formula	symmetry	system	functional	remark	result	measured
Ba2MgSeO6	Fm-3m	-	OFR2	-	calculated smallest direct gap 0.895 eV	-
Sn2Mn3S3Se2	R3m	-	PET-OMat-S (machine-learned potential)	-	E_f -0.36 eV atom⁻¹	-
CuHfGeSi	P4/nmm, No. 129	-	r2SCAN+rVV10	doubtful: it includes the strain energy of another functional's geometry	E_f -0.46 eV atom⁻¹	-
wolframite-type nickel(II) molybdate	-	-	AM05	-	total magnetic moment per atom 0.33 μB per atom	-
Ni₂FeHf₃	P4/mmm, No. 123	-	MS0	doubtful: it includes the strain energy of another functional's geometry	E_f -0.41 eV atom⁻¹	-
AuBa₂O₂F	R3̄m, No. 166	-	DFT (PBEsol)	-	average volume per atom 21.9 Å³/atom	-
CoNaCs₂C₆N₆	Fm3̄m, No. 225	ε_biax = +2.4% in the (001) plane	MACE-MPA-0 (machine-learned potential)	-	energy difference ΔE with respect to the unstrained lattice 3.546 meV atom⁻¹; average in-plane stress (σxx + σyy)/2 (tensile > 0) 1.075 GPa	-
MgCdHg2Se4	Pmm2	-	HSE06 hybrid DFT	-	calculated Eg 1.06 eV	-
Ir5Co	Amm2	spins parallel	BLYP	-	density of electronic states g(E) within roughly 0.4 eV on either side of the Fermi level 1.434 states/eV per atom; spin polarisation of the electronic states near the Fermi level 1.46 %; highest spin magnetic moment among all atomic sites 1.588 Bohr magnetons	-
Zn₇Se₆Te	R3m, No. 160	-	r2SCAN meta-GGA	-	harmonic mean of the directional hole effective masses 0.329 m0	-
Ag3PSe4	Pmn21	+1.6% biaxial strain in the (100) plane	DFT (PBEsol)	-	calculated Eg 0.30 eV	-
Sc₄AlC₂Pb	P6̄m2, No. 187	-	HSE06 hybrid DFT	-	calculated Eg 0.00 eV	-
PtZn	Pmmn	-	HISS	-	calculated Eg 0.00 eV	-
LuCd₂SbO₆	C2/m, No. 12	-	r2SCAN meta-GGA	-	ρ_calc 8.023 g/cm3; mean NN distance 2.047 Å; a-axis lattice constant 9.705 Å; b-axis length 5.779 Å; unit-cell edge length c 5.545 Å; β (conventional cell) 124.7 deg	-
Ag3NO3Se	R3c	+1% uniaxial strain along [1-100]	DFT (PBEsol)	-	conduction-band effective mass 0.53 m0	-
C₁₀H₁₈Br₂N₄S₂Sn	P1̄, No. 2	[010] axis strained uniaxially by -1.2%	HISS	doubtful: the cell's symmetry or starting geometry may have kept it from a lower structure	calculated Eg 4.92 eV	-
rhombohedral KNbO3	R3m	-	HSE06 hybrid DFT	-	calculated Eg 3.90 eV	-
Al₂YLaO₆	Pmma, No. 51	Pmma configuration, 67% heteroatomic pairs	TPSS	-	conduction-band effective mass 0.69 m0	-
VPbAg₂O₄	P6̄m2, No. 187	-	DFT (PBEsol)	-	calculated Eg 0.00 eV	-
CoVSi	P6̄2m, No. 189	-	MACE-MPA-0 (machine-learned potential)	-	average volume per atom 12.0 Å³/atom	CoVSi (Pnma): volume 12.23 Å³/atom (293 K, diffraction)
SnIrCoMg	F4̄3m, No. 216	ε_biax = -3% in the (110) plane	revTPSS	-	total magnetic moment per atom 0.11 μB per atom	-
TaYN₂O	P4mm, No. 99	-	SevenNet-l3i5+D3(BJ) (machine-learned potential)	-	average volume per atom 14.4 Å³/atom	-
ordered Ba₀.₅Ca₁.₅Rh₃Cu	R3m, No. 160	-3.6% uniaxial deformation along [0001], cell otherwise fixed	r2SCAN meta-GGA	-	mean NN distance 2.697 Å; minimum first-shell distance around Rh 2.539 Å; longest Rh bond length in the first coordination shell 3.138 Å	-
MoWGe4	Cmmm	-	HSE06 hybrid DFT	-	density of electronic states g(E) within roughly 0.2 eV on either side of the Fermi level 0.074 states/eV per atom	-
Ir₃Fe	Pm3̄m, No. 221	[110] axis strained uniaxially by +2.25%	r2SCAN meta-GGA	-	total magnetic moment per atom 0.00 μB per atom	-
Ba₅Sb₂OS	P4/mmm, No. 123	-	HSE06 hybrid DFT	-	calculated Eg 1.17 eV	-
Ag4C4N4Te3S	Pm	+4.5% biaxial strain in the (001) plane, other dimensions held	evGW0@r2SCAN	-	calculated smallest direct gap 3.086 eV; 50th-percentile optical transition energy 6.908 eV	-
Pb5Se2Te3	Immm	-	DFT (PBEsol)	-	E_f -0.43 eV atom⁻¹	-
Co₃MoSi₄	R3, No. 146	ε_biax = +0.5% in the (0001) plane	GFN1-xTB (tight binding)	-	energy difference ΔE with respect to the unstrained lattice 0.254 meV atom⁻¹; average in-plane stress (σxx + σyy)/2 (tensile > 0) 0.764 GPa	-
dicesium uranium hexabromide	Fm3̄m, No. 225	-	PET-OMat-S (machine-learned potential)	-	E_f -1.79 eV atom⁻¹	-
ZnInPO	Pmc21	-	DFT-LDA	-	density of electronic states g(E) within roughly 0.2 eV on either side of the Fermi level 0.088 states/eV per atom	-
SnZrPb₂O₆	P4/mmm, No. 123	-	G0W0+BSE	-	50th-percentile optical transition energy 5.650 eV	-